Simulation summary

crystal	symmetry	system	functional	remark	result	measured
cubic Mo4GaS8	-	(001) slab, t_film = 9.8 Å	CHGNet 0.3.0 (machine-learned potential)	-	γ_surf 0.3 J/m2	-
CdZnCl4	C2/m	sheet, 2-layer-thick film	optB88-vdW	-	VBM depth below vacuum 8.0 eV	-
InGaAlAs3	P3m1	(11-20) slab, t_film = 8.3 Å	rVV10	doubtful: it includes the strain energy of another functional's geometry	γ_surf 0.7 J/m2	-
Na3Ag2Cl5	Immm	-	GGA-PBEsol	-	V/N 21 Å³ per atom	-
IrCoSi2	P21	(001) slab, t_film = 9.2 Å	PET-OMAD-S (machine-learned potential)	-	γ_surf 1.7 J/m2	-
IrNiCuAl3	P4mm	(110) surface, 4.2 Å film	BLYP	-	calculated band gap Eg 0.0 eV	-
HgZn4S3Se2	Cm	neutral Se_S (site 3 of 3), vs. pure elements, 30 atoms/cell	GGA-PBEsol	-	E_form 0.3 eV	-
Fe3Co2Ni	P4/mmm	(110) slab, t_film = 8.1 Å	GGA-PBE	doubtful	spin polarization around the Fermi energy -63.21 %	-
AlCu	R-3m	(10-10) surface, 5.6 Å film	GGA-PBEsol	-	average nearest-neighbour interatomic distance 2.487 Å; slab thickness d between the centres of the outermost atoms 4.767 Å; minimum atomic pair distance r_min 2.444 Å	-
FePtNi2	Pmmm	(110) slab, t_film = 6.3 Å	r2SCAN meta-GGA	-	magnetic moment 1.2 Bohr magnetons per atom	-
FePt	-	(110) film, ~8 Å thick	GGA-PBE	-	WF 5.0 eV	-
MnP-type NiSi	Pnma	(001) slab, t_film = 8.3 Å	GGA-PBEsol	-	WF 4.5 eV	NiSi (Pnma): work function = 4.84 eV
SrCaOsH6	F-43m	-	r²SCAN+SOC	-	electron effective mass 0.75 mₑ	-
rock-salt MnO	Fm-3m	-	SevenNet-0 (machine-learned potential)	not the ground state	V/N 11 Å³ per atom	volume = 10.97 Å³/atom (diffraction)
RuPd2NiGe2	P-4m2	Cd_Pd, 1 in every 8 substituted	r2SCAN meta-GGA	-	density of states N(E) averaged over approximately EF ± 0.4 eV 0.558 states/eV per atom	-
Pd2SiGe	Pmc21	-	r2SCAN meta-GGA	-	V/N 15 Å³ per atom	-
rock-salt TaC	Fm-3m	-	GGA-PBE	-	unit-cell edge length a 4.475 Å; mass per unit volume 14.30 g/cm^3; average nearest-neighbour interatomic distance 2.237 Å; minimum atomic pair distance r_min 2.237 Å	a = 4.456 Å, density = 14.65 g/cm³ (cubic, single crystal, 298 K)
PtCu5	C2/m	(010) slab, t_film = 11.8 Å	EAM (force field)	-	γ_surf 1.9 J/m2	-
Ag2Ti2SiGe	Pmn21	neutral Si_Ag (next to 2 Ag, 3 Ge, 1 Si and 6 Ti), vs. pure elements, 24 atoms/cell	GGA-PBEsol	-	E_form 0.0 eV	-
CuZr2	-	(001) film, about 11 Å thick, with Ti for the outermost Zr	r2SCAN meta-GGA	-	WF 4.0 eV	-
Si3Ge2Sn	P3m1	(11-20) slab, hydrogen-terminated film, 8.1 Å thick	RPBE	-	calculated band gap Eg 1.3 eV	-
AgAuCu2In8	P422	-	r2SCAN meta-GGA	-	mass per unit volume 8.906 g/cm^3; average nearest-neighbour interatomic distance 2.844 Å; unit-cell edge length a 6.783 Å; cell parameter along the c axis 5.473 Å; average distance d_avg from Ag to the 10 nearest atoms 2.869 Å; average distance d_avg from Au to the 10 nearest atoms 2.866 Å	-
L12 Pd3Fe	Pm-3m	(111) slab, t_film = 8.8 Å	revPBE	-	magnetic moment 1.1 Bohr magnetons per atom	-
Hf3Ge2	P4/mbm	(100) slab, t_film = 7.1 Å	rVV10	-	density of states N(E) averaged over approximately EF ± 0.2 eV 1.088 states/eV per atom	-